First-principles data

Crystal	Symmetry	Case	Functional	Remark	Result	experiment
aluminum gallium antimonide Al5GaSb6	Cm	-	HSE06@PBE	-	calculated lowest direct band-gap energy E_dir 1.572 eV	-
aluminum scandium gallium nitride AlScGaN3	I4mm	(110) surface plane, thickness t = 4.3 Å	DFT-PBE	-	ionization potential 4.07 eV	-
NiCuAl2 intermetallic	Cm	copper-site iron (Fe_Cu), 11.1% Fe-doped	DFT-r2SCAN	-	electronic DOS in a window of about ±0.4 eV centered on the Fermi energy 0.271 states/eV per atom; spin polarisation of the electronic states near the Fermi level -8.95 %; total spin magnetic moment of the cell 1.704 μB; largest single-site spin moment (m_max) 1.799 μB	-
Hf2CH	R-3m	-	DFT-PBEsol	-	electronic DOS in a window of about ±0.4 eV centered on the Fermi energy 0.451 states/eV per atom	-
copper arsenide Cu2As	P4/nmm	(001) surface plane, thickness t = 11.9 Å	PBEsol+D3(BJ)	-	workfunction 4.78 eV	-
SnGeSiN4	Cm	Sb substituting for Sn, 1 in 4	optB88-vdW	-	calculated maximum bandgap in the neighbourhood of the Fermi energy 0.971 eV; calculated occupied-unoccupied gap 0.000 eV	-
tantalum molybdenum nitride TaMoN2	P-3m1	neutral molybdenum vacancy (V_Mo), supercell size: 36 atoms	DFT-r2SCAN	-	average outward movement of the atoms coordinating the defect site 0.074 angstrom; maximum atomic displacement in the host lattice 0.193 angstrom	-
WNbS2Se2	P3m1	-	vdW-DF-cx	-	electronic DOS in a window of about ±0.4 eV centered on the Fermi energy 0.383 states/eV per atom	-
WNbS3Te	P3m1	-	DFT-PBE	doubtful	electronic DOS in a window of about ±0.4 eV centered on the Fermi energy 0.486 states/eV per atom	-
CoFe intermetallic	Imma	(001) surface plane, thickness t = 7.9 Å	DFT-PBEsol	-	surface formation energy 2.63 J/m^2	-
tin oxide SnO2	P3221	-	DFT-PBEsol	-	calculated band-gap energy 1.70 eV	SnO2 (P42/mnm): optical gap = 3.63 eV (powder, diffuse reflectance)
Pt4TeS3Se4	P3	-	rev-vdW-DF2	-	calculated occupied-unoccupied gap 0.000 eV	-